Simulation summary

Calculations on AuNi<sub>4</sub> in R-3m, #166 with EAM (force field) yield a lowest zone-center optical phonon frequency (negative if imaginary) of 47.31 cm^-1.
With MACE-MPA-0 (machine-learned potential), we obtain for KAgZn3O4 in Cm a G<sub>Hill</sub> of 23.00 GPa, an E<sub>VRH</sub> of 62.48 GPa, a Hill-averaged Poisson ratio of 0.358, a polycrystalline P-wave velocity of 4.455 km/s, a v<sub>t</sub> (polycrystal) of 2.093 km/s and an elastic-constant Debye temperature T<sub>D</sub> of 288.9 K.
With PBEsol+D3, we obtain for HgCsF in P4/nmm, #129 a G<sub>Hill</sub> of 13.53 GPa, an E<sub>VRH</sub> of 36.21 GPa, a second-order elastic constant C<sub>11</sub> of 54.28 GPa, a second-order elastic constant C<sub>12</sub> of 44.28 GPa and a second-order elastic constant C<sub>13</sub> of 18.30 GPa.
In the lab, TiS3 (P21/m) shows a volume of 18.12 Å³/atom (293 K, diffraction). Calculations on TiS3 in P21/m with LDA yield a mean atomic volume of 17.1 A^3/atom.
Calculations on Cd2Zn4S3Se3 in P3m1 (-0.5% biaxial strain in the (10-10) plane) with HSE yield a lowest zone-center optical phonon frequency (negative if imaginary) of 28.63 cm^-1.
With PET-OMAD-S (machine-learned potential), we obtain for CdMgAs<sub>4</sub> in F222, #22 a bulk modulus B of 38 GPa.
With GGA-PBEsol, we obtain for CdMgS<sub>2</sub> in P1, #1 a mean clamped-ion dielectric constant of 5.382 and an orientationally averaged refractive index in the long-wavelength limit of 2.320.
Calculations on LaAgAs in P-6m2 with SevenNet-0 (machine-learned potential) (remark: without LO-TO splitting) yield an ω<sub>max</sub>(Γ) of 173 cm^-1.